Simulation summary

| Compound | Symmetry | System | Functional | Remark | Result | expt. |
|---|---|---|---|---|---|---|
| TiMo2B4 | Immm | - | GGA-PBEsol | - | V/N 9 Å³ per atom | - |
| monoclinic LiNa2S3 | Cm, No. 8 | - | GGA-PBEsol | - | formation energy -0.8 eV per atom | - |
| 4H-zinc(II) sulfide | - | at 2.5 GPa | G0W0+BSE | - | n_BSE(589 nm) 2.476 | ZnS (zincblende, F-43m) at ambient pressure: refractive index 2.37 (average index) |
| CsCd4P2As | P4/mmm | - | GGA-PBEsol | - | V/N 26 Å³ per atom | - |
| RuAl | I41/amd | - | HSE12s+SOC | - | mean density of states in a window of roughly ±0.2 eV centred on E_F 0.500 states/eV per atom; mean Fermi speed 4.341 10⁵ m/s | - |
| tetragonal Ga2In2P3As | P-4m2, No. 115 | - | r²SCAN | - | lowest optical phonon frequency at Γ (imaginary shown as negative) 52.08 1/cm | - |
| Ba2LaTaO6 | R-3 | +2.4% biaxial strain in the (10-10) plane | HSE | - | V/N 16 Å³ per atom | - |
| cubic InCuPdHf | F-43m, No. 216 | +1.5% biaxial strain in the (110) plane | HSE | without LO-TO splitting | top zone-centre optical mode 161 1/cm | - |
| trigonal AgAlS2 (silver aluminum disulfide) | P3m1, No. 156 | -1.6% biaxial strain in the (11-20) plane | PET-OMAD-S+D3(BJ) (machine-learned potential) | - | elastic strain energy 5.325 meV per atom; avg. in-plane stress (+ = tension) -3.054 GPa | - |
| cubic HgBaCsSb | F-43m, No. 216 | - | DFT-LDA | - | formation energy -0.6 eV per atom | - |
| cubic SnCe3O8 | Pm-3m, No. 221 | - | GGA-PBEsol | - | formation energy -2.9 eV per atom | - |
| hexagonal SnPdNi2 | P6_3/mmc, No. 194 | - | PET-OMat-S (machine-learned potential) | - | compression modulus 143 GPa | - |
| rhombohedral Sn2LiNaBr6 | R3, No. 146 | on the lattice of NaLiSn2Cl6 | DFT-LDA | - | calculated direct gap E_g,dir 2.682 eV | - |
| rhombohedral FeBiB2O6 | R-3, No. 148 | - | GGA-PBEsol | not the ground state | magnetic moment per atom 0.5 Bohr magnetons per atom | - |
| SbAsTeSe2 | Cm | - | mTASK | - | calculated band gap 0.8 eV | - |
| cubic NbK3Se4 | I-43m, No. 217 | - | PET-OMat-S (machine-learned potential) | - | V/N 34 Å³ per atom | - |
| MgScCu4 | F-43m | +1% uniaxial strain along [111] | DFT-LDA | - | V/N 14 Å³ per atom | - |
| hexagonal SnZr4C2Sb | P-6m2, No. 187 | - | MACE-MPA-0 (machine-learned potential) | - | c44 91.99 GPa; ν_VRH 0.278; longitudinal sound velocity v_l (polycrystalline) 6.005 km/s; isotropic aggregate V_S 3.332 km/s; θ_D from elastic constants 422.7 K | - |
| rhombohedral ZnHg3CdS5 | R3m, No. 160 | - | AM05 | - | formation energy -0.3 eV per atom | - |
| trigonal Sn3HfS3Se5 | P3m1, No. 156 | +1% uniaxial strain along [11-20] | r2SCAN+D3(BJ) | - | unit cell dimension a 3.753 Å; c-axis lattice parameter 24.41 Å; theoretical density 5.685 g/cm^3; avg. NN distance r_NN 2.631 Å; smallest first-neighbour distance of tin 2.592 Å; longest Sn–neighbour distance in the first coordination sphere 2.698 Å | - |
| cubic Cu3AsS4 | P-43m, No. 215 | -2% uniaxial strain along [110] | GGA-PBEsol | - | V/N 18 Å³ per atom | unstrained Cu3AsS4 (Pmn21): volume 18.27 Å³/atom (diffraction) |
| monoclinic Ga2Au2Se3Te | C2, No. 5 | - | HSE | without LO-TO splitting | top zone-centre optical mode 239 1/cm | - |
| cubic MgTe (magnesium telluride) | F-43m, No. 216 | - | r²SCAN | - | V/N 34 Å³ per atom | MgTe (P63mc): volume 32.42 Å³/atom (diffraction) |
| alpha-VIr | Cmmm | -1.5% uniaxial strain along [100] | GGA-PBEsol | - | V/N 13 Å³ per atom | unstrained VIr (Cmmm): volume 13.67 Å³/atom (diffraction) |
| chalcopyrite CuBSe2 | I-42d, No. 122 | +3% uniaxial strain along [110] | HSE | - | calculated direct gap E_g,dir 2.284 eV | - |
| chalcopyrite cadmium silicon diphosphide | - | -1.5% biaxial strain in the (001) plane | GGA-PBEsol | - | V/N 21 Å³ per atom | - |
| orthorhombic CdAg2GeS2Se2 | Fmm2, No. 42 | - | LAK | doubtful | harmonic average of the effective mass of holes over crystal directions 0.382 m0 | - |
| trigonal InAl5P4Bi2 | P3m1, No. 156 | - | GGA-PBEsol | - | V/N 24 Å³ per atom | - |
| CrB-type scandium monosilicide | - | - | HSE | - | mean density of states in a window of roughly ±0.2 eV centred on E_F 0.403 states/eV per atom; mean Fermi speed 5.722 10⁵ m/s | - |
| LaPdNiZn | R3m | - | PET-OMat-S (machine-learned potential) | - | V/N 20 Å³ per atom | - |
| tetragonal TaTi2Sb | P4/mmm, No. 123 | - | GGA-PBEsol | - | compression modulus 149 GPa | - |
| tetragonal Mg5SeTe4 | I-4m2, No. 119 | -2% biaxial strain in the (001) plane | r²SCAN | - | lowest optical phonon frequency at Γ (imaginary shown as negative) 39.53 1/cm; direction-averaged optical dielectric constant 4.868; n_avg (long-wavelength limit, mean over directions) 2.206; birefringence n_∥ − n_⊥ relative to the optic axis 0.017 | - |